Calculated properties

NaMgSb (P4/nmm) by PET-OMat-S+D3(BJ) (machine-learned potential) → average κ_L at room temperature 2.626 W/m·K, κ_L perpendicular to c at room temperature 3.089 W/m·K, κ_ph ∥ c at room temperature 1.700 W/m·K, lattice thermal conductivity (κ_xx + κ_yy + κ_zz)/3 at room temperature with one isotope per element 2.695 W/m·K
MoFe2ScN (P4/mmm) by r²SCAN+SOC (remark: not the ground state) → net magnetization 0.85 μB/atom
TiIr2Al (I4/mmm) by DFT (LDA) → Debye temperature (elastic) 429.9 K
Pb3SeTe2 (P-3m1) by DFT-PBEsol → volume 31.7 Å³ per atom
MoTlOCl4 (C2), -0.75% biaxial strain parallel to (100) by DFT-r2SCAN → net magnetization 0.14 μB/atom
CaAlLaAg (P4mm) by PET-OMat-S (machine-learned potential) → heat of formation -0.29 eV/atom
YNiHgSn2 (I-4m2) by HISS → volume 22.1 Å³ per atom
Pb3CdSeTe3 (Amm2) by DFT-PBEsol (remark: without LO-TO splitting) → highest phonon wavenumber at q = 0 (without LO–TO splitting) 138 cm-1
Mo2GeN (P63/mmc) by DFT-PBEsol (remark: doubtful: it relaxed to a cell whose proportions differ from the given one's by over 8%) → density of states N(E) averaged over approximately E_F ± 0.2 eV 0.865 states/eV per atom
Al5P4As (I-4m2) by WC → hole effective mass (harmonic mean over directions) 0.339 m0
AlIn3N2PAs (Pm) by DFT-r2SCAN → density of states N(E) averaged over approximately E_F ± 0.4 eV 0.089 states/eV per atom, highest Γ-point phonon frequency of the simulation cell 509.4 cm-1, enthalpy of mixing ΔH_mix from the Pmm2 end members In4N2PAs and Al4N2PAs 26.86 meV atom⁻¹
Nb4B2SnTe (P-6m2), -2.4% uniaxial strain along [11-20] by DFT-r2SCAN (remark: without LO-TO splitting) → highest phonon wavenumber at q = 0 (without LO–TO splitting) 636 cm-1
RuCuGa2 (Fm-3m) by DFT (LDA) → volume 12.9 Å³ per atom
K2HgSnSe4 (I-42m), +3% biaxial strain parallel to (001) by DFT-PBEsol → volume 29.3 Å³ per atom; vs experiment: unstrained K2HgSnSe4 (I-42m): volume = 28.27 Å³/atom (diffraction)
Ag2Sb (Fm-3m), at the lattice parameters of Rh2Sb by DFT-r2SCAN → ⟨d_NN⟩ 2.596 angstrom, mean Ag-site bond distance (CN = 4) 2.596 angstrom
CaBeSe2 (I-42d) by DFT (LDA) → heat of formation -1.28 eV/atom